When MoWS4 [P-6m2] is calculated with rVV10, the theoretical band gap is 0.8 eV. Experiment gives MoWS4 (alloy, P63/mmc) a band gap of 1.4 eV (photoluminescence at ambient conditions).
We ran r2SCAN meta-GGA on orthorhombic silver aluminate (ε$_{biax}$ = -3.6% in the (001) plane) and found that its lowest optical phonon frequency at Γ (imaginary shown as negative) is 55.58 cm-1, its ε$_{∞}$ (isotropic average) is 3.960 and its long-wavelength index of refraction (isotropic average) is 1.990.
We ran DD-RSH-CAM+SOC on ordered In$_{0.2}$Al$_{0.8}$P$_{0.6}$As$_{0.4}$ [R3m] (at 1.5 gigapascals) and found that its theoretical smallest direct gap is 2.675 eV.
When Mg$_{2}$BeO$_{3}$ [Imm2] is calculated with GGA-PBEsol, the formation energy is -2.6 eV/atom.
We ran MACE-MPA-0 (machine-learned potential) on Cd$_{4}$La$_{3}$CaSi$_{4}$ [C2/m] and found that its bulk modulus K is 55 GPa.
We ran r2SCAN meta-GGA on Sn$_{5}$C [P3m1] and found that its bulk resistivity × MFP, c direction is 88.20 10⁻¹⁶ Ω m².
When ordered In$_{0.4}$Ga$_{0.2}$Al$_{0.4}$P [R3m] is calculated with GGA-PBEsol, the hole effective mass (harmonic mean over directions) is 0.245 m_0, the Voigt–Reuss–Hill shear modulus is 40.14 GPa, the aggregate Young's modulus Y (VRH) is 102.6 GPa, the elastic stiffness constant C$_{11}$ is 136.9 GPa and the elastic stiffness constant C$_{12}$ is 49.66 GPa.
We ran DFT-LDA on ZnAgNiSr [R3m] and found that its average volume per atom is 20 Å³ per atom.